DFT results

According to SevenNet-l3i5 (machine-learned potential), AgInTe₂ (P4̄m2) has a volume of 35.1 Å3/atom. In the lab, AgInTe2 (I-42d) shows a volume of 33.02 Å³/atom (diffraction).

At the PBEsol level, MnCo₃ (P4/mmm) (+2% biaxial strain in the (001) plane, other dimensions held) shows a DOS near EF (about ±0.2 eV) of 1.033 states/eV per atom, an average Fermi velocity of 2.140 10⁵ m/s, a degree of spin polarisation around EF of -54.17 %, a largest local spin magnetic moment μ_spin of 3.064 μ_B, a strain energy per atom of 10.97 meV/atom and an average in-plane stress (tensile positive) of 7.946 GPa. When unstrained Co0.75Mn0.25 (alloy, Fm-3m) is measured, the ordered moment is 0.6 μB (for Co, average moment).

At the PBEsol level, CdZrH₆ (R3̄m) shows a DOS near EF (about ±0.2 eV) of 0.190 states/eV per atom.

At the rVV10 level, alpha-SnO shows an energy relative to the Cmce phase of -116.4 meV/atom.